Simulation summary

Cd4SSe2Te (space group P3m1, No. 156) was studied in PET-OMAD-S (machine-learned potential) (remark: without LO-TO splitting), where its highest optical phonon frequency at Γ equals 266 cm-1. Within PBEsol, ScAlN2 (space group P3m1, No. 156) is found to have a mass density of 3.383 g/cm³, an average nearest-neighbor distance of 1.940 angstrom, an a of 3.327 angstrom, a c-axis lattice parameter of 5.118 angstrom and an average nearest-neighbor distance at the 4-coordinate Al site of 1.955 angstrom. NaH6SeO6F (space group R3) (on the lattice of NaH6TeO6F) was studied in HSEsol, where its theoretical bandgap energy equals 4.99 eV. Within PBE, SiGe2N4 (space group P21/m, No. 11) (+3% shear strain between [001] and [010]) is found to have an orientationally averaged effective hole mass (harmonic average) of 1.390 mₑ, a strain energy of 2.529 meV/atom and a shearing stress of 2.249 GPa. Within PBEsol, Ga6PAs3Sb2 (space group Cm) is found to have a mass density of 6.281 g/cm³, an average nearest-neighbor distance of 2.562 angstrom, an a of 5.581 angstrom, a b-axis lattice constant of 5.326 angstrom, a c-axis lattice parameter of 16.33 angstrom and a β angle of the conventional unit cell of 91.68 deg. Within MACE-MPA-0 (machine-learned potential), LiZnSb (lithium zinc antimonide) (space group P4/nmm, No. 129) is found to have an average volume per atom of 21.0 Å3/atom. As measured, unstrained Si3N4 (cubic spinel, Fd-3m) has a band gap of 4.8 eV (powder, soft X-ray absorption and emission spectroscopy). willemite-II silicon nitride (space group I-43d, No. 220) (-1.2% biaxial strain in the (111) plane) was studied in PBE0@PBE, where its theoretical Eg^dir equals 6.416 eV. Within HSE06, chalcopyrite CuTlSe2 (+0.75% biaxial strain in the (001) plane) is found to have a theoretical bandgap energy of 0.00 eV. InGa2AlAs4 (space group Cm, No. 8) was studied in MACE-MPA-0 (machine-learned potential), where its enthalpy of formation equals -0.34 eV atom⁻¹. Ga3Al3NSb5 (space group Pmm2, No. 25) was studied in PET-OMAD-S (machine-learned potential), where its enthalpy of formation equals 0.03 eV atom⁻¹. Within LDA, Ta3B2Si (space group P-3m1, No. 164) is found to have a DOS within ~0.2 eV of EF of 0.367 states/eV per atom. NaBiSe2 (space group Fd-3m, No. 227) was studied in r²SCAN (remark: doubtful: it includes the strain energy of another functional's geometry), where its enthalpy of formation equals -0.86 eV atom⁻¹. Y2Sc5N7 (space group R-3m, No. 166) (+3% biaxial strain in the (0001) plane) was studied in WC, where its DOS within ~0.4 eV of EF equals 0.044 states/eV per atom. Ho4Ni3Al16 (space group P4/mmm, No. 123) was studied in PBE, where its enthalpy of formation equals -0.48 eV atom⁻¹. As measured, unstrained GeO2 (rutile, P42/mnm) has a band gap of 4.68 eV. GeO2 (space group P6222) (on the lattice of TiO2) was studied in GLLB-SC, where its theoretical Eg^dir equals 3.702 eV. Ga2AlP3 (space group I-4m2, No. 119) was studied in PBEsol, where its theoretical Eg^dir equals 1.664 eV. Within SevenNet-l3i5 (machine-learned potential), HfZr2N3 (space group P-3m1) is found to have an average volume per atom of 12.1 Å3/atom. A free-standing 2D crystal of In2TeSe (-2% biaxial strain in its plane) was studied in HSE06@PBE (remark: doubtful), where its ionisation energy equals 5.59 eV. Within PBEsol, a free-standing 2D crystal of SnGeBi4Te8 (+2% uniaxial strain in its plane, at right angles to a shortest lattice vector) is found to have an a of 4.279 angstrom, a b-axis lattice constant of 7.610 angstrom, an average nearest-neighbor distance of 3.011 angstrom, a thickness d from the bottommost to the topmost atom of 11.17 angstrom, a minimum first-shell coordination distance d_min of Te of 2.799 angstrom and a maximum first-shell bond length around tellurium of 3.312 angstrom. B8N6PAs (space group Pmm2) (at 4.5 GPa) was studied in PBE+D3(BJ), where its average volume per atom equals 9.6 Å3/atom. WMoN2 (space group Pmm2, No. 25) (-1.5% uniaxial strain along [100]) was studied in r2SCAN+SOC, where its DOS within ~0.2 eV of EF equals 0.510 states/eV per atom and its mean Fermi velocity ⟨vF⟩ equals 5.414 10⁵ m/s. Within PBE, Ag3CuNi2Sn2 (space group Pm, No. 6) is found to have a DOS within ~0.2 eV of EF of 0.440 states/eV per atom. HgSiNAs (space group P3m1) was studied in PBE, where its incompressibility equals 75 GPa. Bi2As2Se3Te3 (space group Cm, No. 8) (on the lattice of Bi2Sb2Se3Te3) was studied in PBE+D3(BJ), where its average nearest-neighbor distance equals 2.714 angstrom and its average distance from the As site to its first coordination shell equals 2.754 angstrom. Ta3Mo2VC6 (space group Pm, No. 6) (-3% biaxial strain in the (100) plane) was studied in PBE, where its DOS within ~0.4 eV of EF equals 0.441 states/eV per atom, its strain energy equals 38.84 meV/atom and its average in-plane stress (σxx + σyy)/2 (tensile > 0) equals -19.28 GPa. Ga5As4Sb (space group R3m, No. 160) (+2.4% uniaxial strain along [0001], other dimensions held) was studied in PBEsol, where its theoretical bandgap energy equals 0.00 eV. Within PBE, Ag2Bi (space group P6/mmm, No. 191) (remark: doubtful) is found to have a DOS within ~0.2 eV of EF of 0.411 states/eV per atom. When Pd (Fm-3m) is measured, the C44 is 72 GPa (cubic, single crystal, 298 K, adiabatic), the Poisson's ratio is 0.39 (296 K, annealed), the longitudinal speed of sound is 4540 m/s, or 4.54 km/s (fcc, 293 K), the transverse speed of sound is 1932 m/s (polycrystal, 293 K) and the Debye temperature is 271 K (calorimetric, limit T to 0 K). fcc palladium was studied in LDA, where its elastic modulus C44 equals 87.38 GPa, its ν (Hill average) equals 0.378, its longitudinal wave velocity of the polycrystalline aggregate equals 4.982 km/s, its vt (polycrystal) equals 2.207 km/s and its Debye temperature derived from elastic moduli equals 306.0 K. In the lab, unstrained La2O3 (P-3m1) shows a static permittivity of 30 (approximate value). Within PBEsol, A-type lanthanum oxide (-1.5% biaxial strain in the (0001) plane) is found to have a static dielectric constant κ of 24.5. Within GLLB-SC, 3C-germanium carbide (+3% biaxial strain in the (001) plane) is found to have a me* of 0.34 mₑ. Al2B4N5As (space group P3m1) was studied in PBE+D3(BJ), where its enthalpy of formation equals -0.62 eV atom⁻¹. Within WC, HfNbO4 (space group P-4m2) (-1.5% uniaxial strain along [100]) is found to have a DOS within ~0.2 eV of EF of 0.646 states/eV per atom.